Simulation summary

YF3 in P6_3/mmc | r²SCAN+rVV10 | E_f: -4.20 eV atom⁻¹; vs expt.: YF3 (Pnma): formation enthalpy = -1718 kJ/mol (at 298 K)
Gd3MgH4 in P4/mmm | r²SCAN | E_f: -0.55 eV atom⁻¹
CsLaIrH5 in P4/nmm | r²SCAN | E_f: -0.58 eV atom⁻¹
HfTa2Ni2Si3 in Cmcm | GGA-PBE | E_f: -0.73 eV atom⁻¹
LiScIr2 in Fm-3m | r²SCAN | E_f: -0.52 eV atom⁻¹
K2CaMgP2 in Ibam | HSEsol | E_f: -0.79 eV atom⁻¹
BaMnAgAs2 in I-4m2 | r²SCAN | E_f: -0.73 eV atom⁻¹
Y2Pt3Si in Pmmn | r²SCAN | E_f: -1.25 eV atom⁻¹
Mg7Ag in Im-3m | GGA-PBE | E_f: -0.02 eV atom⁻¹
Li4BN5 in P4/mmm | GGA-PBE | E_f: -0.54 eV atom⁻¹
AuTl5Te2 in I4/mcm, no spin | r²SCAN | E_f: -0.23 eV atom⁻¹
β-MgPd3 in Pm-3m | r²SCAN | E_f: -0.46 eV atom⁻¹